compound; symmetry; system; functional; remark; result; measured
NaTaN2; R-3m; -; DFT (PBEsol); without LO-TO splitting; highest-frequency Γ mode without LO–TO splitting 664 cm-1; -
orthorhombic Co1 F12 K4 Zn3; Cmmm; -; PBE+U; -; cell volume per atom 14 A^3/atom; -
trigonal Ge2 Pb1 Si1; P3m1; -; MACE-MPA-0 (machine-learned potential); -; cell volume per atom 27 A^3/atom; -
tetragonal Ag1 Al9 Cu1 Ir1; P4mm; biaxially strained by +1.5% in the (001) plane; DFT (PBEsol); -; "density of states N(E) averaged over approximately E_F ± 0.4 eV 0.350 states/eV per atom; direction-averaged in-plane stress σ_ip (positive for tension) 2.641 GPa"; -
rutile SnO₂; -; -; DFT (PBEsol); -; formation enthalpy -1.7 eV per atom; formation enthalpy -577.63 kJ/mol, or -1.9956 eV/atom (tetragonal, 298 K)
PdSe2; Pa-3; +4.5% biaxial strain in the (001) plane, other dimensions held; rVV10; -; "mean nearest-neighbour distance 2.532 Å; minimum first-shell distance around Se 2.468 Å; first-shell Se bond distance (max.) 2.787 Å"; -
CoNi3B2; Fmm2; -2% uniaxial strain along [001]; PET-OMat-S (machine-learned potential); -; "energy relative to the unstrained structure 3.907 meV/atom; axial stress under uniaxial loading (tensile positive) -7.255 GPa"; -
orthorhombic ordered ZrNCl₀.₅Br₀.₅; Pmm2; -; HSE06@PBE; -; theoretical lowest direct band-gap energy E_dir 3.124 eV; -
hexagonal Al1 Li1 O2; P6₃/mmc; -; DFT (PBEsol); without LO-TO splitting; highest-frequency Γ mode without LO–TO splitting 959 cm-1; -
CeZnSbO; P4/nmm; -; MACE-MPA-0 (machine-learned potential); -; cell volume per atom 21 A^3/atom; -
cubic W; Im-3m; -; DFT (PBEsol); -; bulk modulus 323 GPa; bulk modulus 310 GPa (soft)
Ru2CoNiAl4; R-3m; -; PET-OMat-S (machine-learned potential); -; "C44 100.8 GPa; isotropic Poisson ratio (VRH) 0.256; speed of sound (longitudinal, polycrystalline) 6.850 km/s; transverse elastic wave velocity in the polycrystal 3.923 km/s; θ_D from the mean sound velocity 556.3 K"; -
RhO2; -; sheet; DFT (PBEsol); without LO-TO splitting; highest-frequency Γ mode without LO–TO splitting 559 cm-1; -
Ga6 S1 Se5; -; free-standing 2D crystal; SCAN; doubtful; ionization energy 6.1 eV; -
orthorhombic Hf1 Mo1 Te4; Pmn2₁; -; rev-vdW-DF2; -; theoretical band gap 0.0 eV; -
cubic LaAlO₃; Pm-3m; uniaxial ε_[111] = +1.6%, ε_⊥ = 0; PW91; -; "energy relative to the unstrained structure 3.259 meV/atom; axial stress under uniaxial loading (tensile positive) 6.081 GPa"; -
monoclinic Al2 Ga2 N3 Sb1; Pm; -; r2SCAN meta-GGA; -; cell volume per atom 15 A^3/atom; -
B2 RuAl; -; biaxially strained by -3% in the (001) plane; CHGNet 0.3.0 (machine-learned potential); -; cell volume per atom 13 A^3/atom; unstrained RuAl (Pm-3m): volume 13.39 Å³/atom (diffraction)
hexagonal Mn1 N4 Sc2 Si1; P-6m2; -; DFT (PBE); -; total magnetic moment per atom 0.5 Bohr magnetons per atom; -
Sb2 Se1 Te2; -; free-standing 2D crystal; DFT (PBEsol); -; "lattice constant a 4.159 Å; mean nearest-neighbour distance 2.969 Å; thickness d from the bottommost to the topmost atom 7.019 Å"; -
double perovskite Sr₂ZnWO₆; P2₁/c; ε_[010] = +0.75%, uniaxial; DFT (PBEsol); -; "lattice constant a 5.605 Å; lattice parameter b 5.649 Å; unit-cell parameter c 9.671 Å; crystallographic density D_x 6.923 g cm⁻³; mean nearest-neighbour distance 2.058 Å; minimum first-shell distance around W 1.924 Å"; Sr2ZnWO6 (P21/c): a = 5.632 Å (powder XRD, on the paper's own axes)
α-quartz SiO₂; P3₁21; biaxially strained by +3% in the (11-20) plane; non-SCC DFTB (tight binding); -; "energy relative to the unstrained structure 5.324 meV/atom; direction-averaged in-plane stress σ_ip (positive for tension) 2.237 GPa"; -
monoclinic K1 La1 Mn1 O3; C2/m; -; r2SCAN meta-GGA; -; max. atomic spin moment m_s 4.310 Bohr magnetons; -
monoclinic ordered Hf₀.₂₅Ti₀.₇₅O₂; C2/m; ε_[010] = +1.5%, uniaxial; DFT (PBEsol); -; "hole effective mass (harmonic mean over directions) 2.210 m_0; energy relative to the unstrained structure 2.728 meV/atom; axial stress under uniaxial loading (tensile positive) 5.492 GPa"; -